| Compound | Space group | System | Method | Remark | Result | measured |
|---|---|---|---|---|---|---|
| Al₃Cu₄W | P4/mmm | (110) facet, 9.7 Å film | PET-OMat-S (machine-learned potential) | - | surface energy 1.5 J/m2 | - |
| BiScSr₂O₆ | P2₁/c | (010) facet, 8.7 Å film | PBEsol | - | surface energy 1.2 J/m2 | - |
| Mo₃Ta₃C₄N₂ | P2 | - | r²SCAN | - | transverse speed of sound in a polycrystal 4.375 km/s; elastic Debye temperature 655.1 K | - |
| Cu₅SbAs₂Se₈ | P1 | far pair | HISS | - | density of states within about 0.4 eV of the Fermi level 0.298 states/eV per atom | - |
| BeZn2Se2Te | P3m1 | neutral Zn-on-Te antisite, 24-atom cell, from the pure elements | PET-OMat-S (machine-learned potential) | - | formation energy 3.9 eV | - |
| SrScPd2Al | I-4m2 | - | HSE06 | - | density of states within about 0.2 eV of the Fermi level 0.519 states/eV per atom | - |
| RhRu₄Sc₅ | P4/mmm | (110) facet, 4.5 Å film | r²SCAN | - | density of states within about 0.2 eV of the Fermi level 0.735 states/eV per atom | - |
| Ge₂SnSi₃C₆ | P1 | - | r²SCAN | - | hole mass (harmonic mean over directions) 0.366 m_e | - |
| PtCuCaGe₂ | I4̄m2 | (100) facet, 6.3 Å film | r2SCAN+SOC | doubtful: it includes the strain energy of another functional's geometry | surface energy 1.1 J/m2 | - |
| gallium arsenide | P4₂/mnm | tin replacing arsenic, 1 in 16 | r²SCAN | - | substitution energy 1.9 eV | - |
| tricalcium aluminate | I4/mmm | - | rigid-ion Morse (force field) | - | bulk modulus 151 GPa | - |
| Ga₂PtY₂ | - | film, in (010) orientation,, about 8 Å thick (on the ordered crystal's own axes), with Al for the outermost Ga | HISS | doubtful: this k-mesh is coarse for a metal | work function 3.9 eV | - |
| Al₈C₃N₄ | R3̄m | tin replacing aluminum (next to 1 C and 3 N), 1 in 24 | r²SCAN | - | lattice constant a 3.229 Å; lattice constant c 55.55 Å; mean distance from the doped site to its 4 nearest neighbours 2.111 Å; change in volume per atom 1.312 % | - |
| Sr2CuGaO3S | P4/nmm | (100) surface, 5.8 Å film | HSE06 | - | calculated smallest direct gap 0.699 eV | bulk Sr2CuGaO3S (P4/nmm): band gap 2.43 eV (powder, diffuse reflectance) |
| Al₄SrBaO₈ | P1 | - | LDA | - | volume 14 Å³/atom | - |
| Rb4GeO4 | P-1 | - | PBEsol | - | volume 21 Å³/atom | Rb4GeO4 (P21/c): volume 20.65 Å³/atom (diffraction) |
| RhRuSrP₂ | I4̄m2 | - | r2SCAN+SOC | - | density of states within about 0.2 eV of the Fermi level 0.306 states/eV per atom | - |
| α-AgGaO2 | R-3m | Cr substituting for Ga, 25% Cr | DSH | - | calculated widest gap near the Fermi level 2.608 eV; calculated gap between filled and empty levels 2.608 eV; net spin moment of the cell 3 μB; largest spin moment on one atom 2.971 μB | undoped AgGaO2 (3-layer polytype, R-3m): band gap 2.5 eV (powder, diffuse reflectance) |
| In₅NiPd₄ | P4/mmm | (110) facet, 6.8 Å film | r²SCAN | - | density of states within about 0.2 eV of the Fermi level 0.504 states/eV per atom | - |
| ZrBa₂Li₂S₅ | C2/m | nickel replacing lithium, 1 in 6 | PBEsol+SOC | - | net spin moment of the cell 1.007 μB; largest spin moment on one atom 0.721 μB; largest orbital moment on one atom, in size 0.145 μB | - |
| IrZrBa | P4/nmm | (100) facet, 9.3 Å film | PBEsol | - | surface energy 1.1 J/m2 | - |
| dititanium carbide | Fd3̄m | phosphorus replacing carbon, 12.5% P | PBEsol | - | density of states within about 0.4 eV of the Fermi level 0.614 states/eV per atom | - |
| AlCu₂Hf | P6₃/mmc | (101̄0) facet, 10.8 Å film | r2SCAN+SOC | - | work function 3.9 eV | - |
| LaYRu2Si2 | P4mm | Sr substituting for La, 25% Sr | LDA | - | density of states within about 0.4 eV of the Fermi level 0.656 states/eV per atom | - |